Calculated properties

* Nb3IrNi2 (space group No. 123): PBEsol computed Eg 0.00 eV
* BaSr2NiSi2O8 (space group No. 164): CAM-B3LYP softest optical mode frequency at q = 0 (negative if unstable) 45.38 cm^-1
* WAu2Ag (space group P4/mmm): HSE06 incompressibility 164 GPa
* NbCo2Ti (space group No. 225): HSE03 softest optical mode frequency at q = 0 (negative if unstable) 209.0 cm^-1
* rhombohedral LN (space group No. 161), -0.5% (11-20) biaxial strain: HSE06 volume per atom 10.5 A^3/atom [experiment: unstrained LiNbO3 (R3c): volume 10.63 Å³/atom (293 K, diffraction)]
* YCuNiGe2 (space group I-4m2): OFR2 (remark: doubtful: it includes the strain energy of another functional's geometry) E_form -0.63 eV per atom
* BaTiP2O8 (space group No. 164): r²SCAN computed Eg 2.84 eV [experiment: BaTiP2O8 (phase not stated): band gap 3.8 eV (298 K)]
* Li2MnSnSe4 (space group No. 82), under biaxial strain of +3% in the (001) plane, other dimensions fixed: PBEsol+U+SOC largest on-site spin moment 4.583 μ_B, magnitude of the largest atomic orbital magnetic moment 0.006 μ_B
* ordered Ba0.5Ca0.5O (space group No. 194): HSE06 θD from elastic constants 396.0 K
* Pb6CdTe7 (space group No. 139): r2SCAN+rVV10 volume per atom 33.3 A^3/atom
* ordered BaAg3Al0.5Ga1.5 (space group No. 187): PET-OMat-S (machine-learned potential) E_form -0.23 eV per atom
* Ir2CuAl (space group No. 225): LDA volume per atom 12.9 A^3/atom